Experimentally, unstrained ZnP2O6 (Cc) has a volume of 13.17 Å³/atom (293 K, diffraction). Calculations on ZnP2O6 (zinc metaphosphate) in Cc, no. 9 (+1% axial strain in the [100] direction) with CHGNet 0.3.0 (machine-learned potential) yield a volume per atom of 14.1 A^3/atom.
In the lab, NbN (P-6m2) shows a volume of 10.44 Å³/atom (diffraction). Calculations on WC-type niobium(III) nitride with PBEsol+SOC yield a volume per atom of 10.8 A^3/atom.
In the lab, GaP (F-43m) shows a volume of 20.24 Å³/atom (diffraction). With PW91, we obtain for GaP (gallium monophosphide) a volume per atom of 21.2 A^3/atom.
With PET-OMAD-S+D3(BJ) (machine-learned potential), we obtain for MgZn3O4 in P3m1 (+1.6% uniaxial strain along [1-100]) a volume per atom of 11.7 A^3/atom.
Experimentally, SiC (F-43m) at ambient pressure has a volume of 10.35 Å³/atom (diffraction). Calculations on zinc-blende carborundum (under an applied pressure of 2.5 GPa) with Tersoff (force field) yield a volume per atom of 10.2 A^3/atom.
Calculations on NiSnAs2 in R3m (+1% uniaxial strain along [11-20]) with PET-OMAD-S (machine-learned potential) yield a volume per atom of 22.4 A^3/atom.
Calculations on ordered Sr0.5Ca0.5Ti0.5Zr0.5O3 in F-43m, no. 216 with PBE yield a volume per atom of 13.1 A^3/atom.
With rev-vdW-DF2, we obtain for Al3B5As8 in Pm, no. 6 (under an applied pressure of 4 GPa) a volume per atom of 16.0 A^3/atom.
Experiment gives AlTaO4 (Pbcn) a volume of 10.06 Å³/atom (diffraction). With PET-MAD-S 1.6 (machine-learned potential), we obtain for alumotantite (aluminum orthotantalate) a volume per atom of 10.0 A^3/atom.
Calculations on MgMn2SbBi in P3m1, no. 156 with LDA yield a volume per atom of 19.3 A^3/atom.
As measured, unstrained MoP (P-6m2) has a volume of 14.35 Å³/atom (diffraction). Calculations on WC-type molybdenum monophosphide (-2.25% biaxial strain parallel to (0001)) with LDA yield a volume per atom of 13.5 A^3/atom.
Calculations on Al2Ti8C3N3 in P-3m1, no. 164 with PBE yield a volume per atom of 11.8 A^3/atom.